{"compound": "Sc3BiSe4TeS", "space_group": "Cm", "method": "r2SCAN+rVV10", "mean atomic volume [A^3/atom]": 26}
{"compound": "MgCd3Zn2S6", "space_group": "P31m", "method": "r2SCAN+D4", "mean atomic volume [A^3/atom]": 23}
{"compound": "SnSe5", "space_group": "C2/m", "method": "HSE06+D3", "mean atomic volume [A^3/atom]": 25}
{"compound": "InAu2SbBi2", "space_group": "Cm", "method": "MACE-MPA-0 (machine-learned potential)", "mean atomic volume [A^3/atom]": 28}
{"compound": "PtTeSe4", "space_group": "P-1", "method": "r2SCAN+rVV10", "mean atomic volume [A^3/atom]": 25}
{"compound": "Hf3Zr2WSi6C12", "space_group": "P31m", "method": "r2SCAN", "mean atomic volume [A^3/atom]": 13}
{"compound": "Co2Au10In3Sn", "space_group": "Cm", "method": "PBEsol", "mean atomic volume [A^3/atom]": 17}
{"compound": "AlGaBi2O8", "space_group": "Immm", "method": "MACE-MPA-0 (machine-learned potential)", "mean atomic volume [A^3/atom]": 12}
{"compound": "TaPt3", "space_group": "Pmmn", "method": "PBEsol", "mean atomic volume [A^3/atom]": 15, "experiment": "volume 15.39 Å³/atom (diffraction)"}
{"compound": "Mn3FeB4", "space_group": "Pm", "method": "PBEsol", "mean atomic volume [A^3/atom]": 8}
{"compound": "Sc2BiSe", "space_group": "C2/m", "method": "LDA", "mean atomic volume [A^3/atom]": 22}
{"compound": "LaAgSi", "space_group": "Cmcm", "method": "r2SCAN", "mean atomic volume [A^3/atom]": 24}
{"compound": "W4ReMo3Sn4", "space_group": "Amm2", "method": "SevenNet-l3i5 (machine-learned potential)", "mean atomic volume [A^3/atom]": 19}
{"compound": "Hf6Si2P", "space_group": "P-62m", "method": "PET-OMat-S (machine-learned potential)", "mean atomic volume [A^3/atom]": 19}
{"compound": "CdHgAs4", "space_group": "F222", "method": "PET-OMat-S (machine-learned potential)", "mean atomic volume [A^3/atom]": 27}
{"compound": "Zr4AsN2S", "space_group": "P-6m2", "method": "PET-OMat-S (machine-learned potential)", "mean atomic volume [A^3/atom]": 16}